First-principles data

PBEsol run on InSeO3H in P-1 finished: electron effective mass = 0.63 electron masses
rev-vdW-DF2 run on rhombohedral SbGaS3 in R3m finished: electron effective mass = 0.35 electron masses
HSE06 run on rhombohedral TaAuBr6 in R-3, at 4 GPa finished: electron effective mass = 0.77 electron masses
SCAN run on monoclinic Si2H7NS in Cc, (001)-plane biaxial strain: +0.75% finished: electron effective mass = 0.61 electron masses
PBEsol run on Sr2AuAsO6 in C2/m, -1.5% biaxial strain in the (010) plane (remark: doubtful) finished: electron effective mass = 3.35 electron masses
SCAN run on LiIBr2 in R-3m finished: electron effective mass = 0.39 electron masses
rev-vdW-DF2 run on bismuthinite (Bi2S3) in Pnma, +1.5% biaxial strain in the (100) plane finished: electron effective mass = 0.42 electron masses; vs lab value: Bi2S3 (Pnma): electron mass = 0.76 m_e (polycrystal, 3.4e+19 carriers per cm³, 295 K)
PBEsol run on monoclinic mercury(II) molybdate in P2/c finished: electron effective mass = 0.89 electron masses
PBEsol run on beta-tungsten trioxide in Pbcn, (001)-plane biaxial strain: -1% finished: electron effective mass = 0.37 electron masses; vs lab value: unstrained WO3 (P21/c): electron mass = 0.9 m_e (298 K, approximate value)
r2SCAN run on orthorhombic MgLi2Cl4 in Cmmm finished: electron effective mass = 0.41 electron masses
PBEsol run on tetragonal SnHgRb2Se4 in I-42m finished: electron effective mass = 0.22 electron masses
vdW-DF3-opt2 run on rhombohedral NbAg3SeTe3 in R3m finished: electron effective mass = 1.02 electron masses
PBEsol run on orthorhombic silver metasilicate in P212121, +1.6% strain applied along the [010] axis finished: electron effective mass = 0.57 electron masses
optB88-vdW run on triclinic C4H10Se in P1, keeping the C4H10S lattice finished: electron effective mass = 0.97 electron masses
rev-vdW-DF2 run on beta-tellurium dioxide in Pbca, (001)-plane biaxial strain: -1.5% finished: electron effective mass = 0.48 electron masses
r2SCAN run on monoclinic NpLi3S4 in C2/c (remark: doubtful) finished: electron effective mass = 1.14 electron masses
GLLB-SC run on ZrMoWO8 in Cm, -0.75% uniaxial strain along [010] finished: electron effective mass = 1.27 electron masses
GLLB-SC run on wurtzite magnesium selenide, -0.75% strain applied along the [11-20] axis finished: electron effective mass = 0.24 electron masses
HSE06+D3 run on monoclinic nitrogen in C2/m, at 1 GPa finished: electron effective mass = 1.80 electron masses
r2SCAN run on monoclinic Bi4Y2O9 in C2/m finished: electron effective mass = 1.11 electron masses
PBEsol run on Mg5SSeTe3 in R3m finished: electron effective mass = 0.21 electron masses
HSE06+D3(BJ) run on C4H8N10O8 in P-1, +1.6% biaxial strain in the (010) plane (remark: doubtful) finished: electron effective mass = 4.05 electron masses
r2SCAN run on rhombohedral HgNa4P2 in R-3m, -1.5% strain applied along the [0001] axis finished: electron effective mass = 0.89 electron masses
LDA (VWN) run on trigonal silicon diselenide in P-3m1 finished: electron effective mass = 0.31 electron masses
HSE06 run on 3R-CuLaO2 finished: electron effective mass = 0.69 electron masses
r2SCAN+D4 run on C16H6S6 in C2/c, at 2 GPa finished: electron effective mass = 2.33 electron masses
r2SCAN+D3(BJ) run on triclinic C28F14S2 in P-1 (remark: doubtful) finished: electron effective mass = 5.28 electron masses
optPBE-vdW run on orthorhombic CuC6F5 in Cmcm finished: electron effective mass = 1.59 electron masses
HSE06 run on monoclinic NaSeO2F in P21/m finished: electron effective mass = 1.72 electron masses
r2SCAN run on orthorhombic La2NaO3H in Immm finished: electron effective mass = 0.87 electron masses
BEEF-vdW run on triclinic C18H12P4 in P-1 finished: electron effective mass = 1.21 electron masses
r2SCAN run on Cd3Zn2STe4 in R3m finished: electron effective mass = 0.13 electron masses